First-principles data

We ran GGA-PBE on pyrophanite (TiMnO3) in R-3 (remark: the highest polar mode's) and found that its TO phonon at Γ is 625 cm⁻¹.
When monoclinic EuK2GeSe5 in P21/c is calculated with HSE06, the lattice constant a is 11.851 Å, the lattice constant b is 10.124 Å, the lattice constant c is 9.001 Å and the cell angle β is 91.16 degrees.
We ran r2SCAN0 on tetragonal Ga3Co in P42/mnm and found that its lattice constant a is 6.198 Å and its lattice constant c is 6.441 Å. Experimentally, Ga3Co (P42/mnm) has a = 6.237, c = 6.435 Å (diffraction).
We ran r2SCANh on NbAu2 in P6/mmm and found that its lattice constant a is 4.656 Å and its lattice constant c is 2.726 Å. Experimentally, it has a = 4.61, c = 2.72 Å (diffraction).
When cubic EuB6 in Pm-3m is calculated with r²SCAN, the lattice constant a is 4.153 Å. In the lab, it shows a = 4.185 Å (cubic).
When diamond-cubic Ge (on the r2SCAN structure) is calculated with GLLB-SC, the theoretical band gap is 0.12 eV.
We ran B3LYP on rock-salt VN (remark: in the listed cell's axes, as a mean over any domains of the calculated I4/mmm structure) and found that its elastic constant C11 is 577 GPa, its elastic constant C12 is 86.2 GPa, its elastic constant C13 is 86.2 GPa, its elastic constant C33 is 577 GPa, its elastic constant C44 is 148 GPa and its elastic constant C66 is 148 GPa. Experimentally, VN (Fm-3m) has a C44 of 133 GPa (film, line-focus acoustic microscopy). Experimentally, VN (cubic, Fm-3m) has a C11 of 530 GPa (epitaxial single-crystal film on MgO(001), 1.2 um thick, SAW velocity directional variation) and a C12 of 142 GPa (epitaxial single-crystal film on MgO(001), 2.6 um thick, SAW velocity directional variation).
When CaC2-type LaC2 is calculated with HSEsol, the lattice constant a is 3.903 Å and the lattice constant c is 6.520 Å. In experiments on it, a = 3.934, c = 6.572 Å (CaC2 type, 297 K, neutron diffraction).
When monoclinic CuO in C2/c is calculated with AM05 (remark: the same as without the splitting, since it is a metal in AM05), the highest phonon at Γ with LO-TO splitting is 539 cm⁻¹.
When monoclinic GaCl3 in C2/m is calculated with vdW-DF-cx, the volume is 30.3 Å³ per atom. Experimentally, it has a volume of 29.31 Å³/atom (diffraction).
When orthorhombic Fe2BaSe3 in Pnma is calculated with r²SCAN, the spin moment of Fe is 3.20 μB. In the lab, it shows an ordered moment of 2.75 μB (for Fe, at 5 K, by neutron diffraction, on a powder).
When diopside (MgCaSi2O6) is calculated with rVV10, the isotropic shear modulus is 68.3 GPa, the isotropic Young's modulus is 170 GPa, the isotropic Poisson's ratio is 0.245, the elastic constant C11 is 207 GPa, the elastic constant C12 is 73.9 GPa and the elastic constant C13 is 58.3 GPa. As measured, it has a shear modulus of 72.7 GPa (Brillouin scattering), a Young's modulus of 160.3 GPa (diopside, isotropic mean value for mineral) and a Poisson's ratio of 0.26 (diopside, polycrystal, quasi-isotropic average).
When cubic GaMnFe2 in Fm-3m is calculated with GGA-PBEsol, the lattice constant a is 5.607 Å.
When orthorhombic bixbyite Mn2O3 is calculated with vdW-DF2, the lattice constant a is 9.656 Å, the lattice constant b is 9.657 Å and the lattice constant c is 9.653 Å. As measured, it has a = 9.405, b = 9.423, c = 9.416 Å (diffraction, on the paper's own axes).
We ran GGA-PBE on fluorite-type SrCl2 in Fm-3m and found that its electronic permittivity is 2.88. Experimentally, it has an electronic permittivity of 2.7 (fluorite, 80 K).
When SnHf2C MAX phase in P63/mmc is calculated with r2SCAN0, the bulk modulus is 154 GPa. In the lab, it shows a bulk modulus of 169 GPa (MAX phase).